First-principles data

hybrid DFT (HSE06) run on Y2CuSe in P21/m, neutral Y interstitial, 32-atom cell finished: DOS within ~0.4 eV of EF = 0.470 states/eV per atom
hybrid DFT (HSE06) run on MgZn2O3 (magnesium zinc oxide) in C222_1, (110) surface plane, 12.9 Å slab finished: calculated electronic band gap = 2.94 eV; vs lab value: MgZn2O3 (alloy, P63mc): band gap 3.99 eV (film, optical transmission)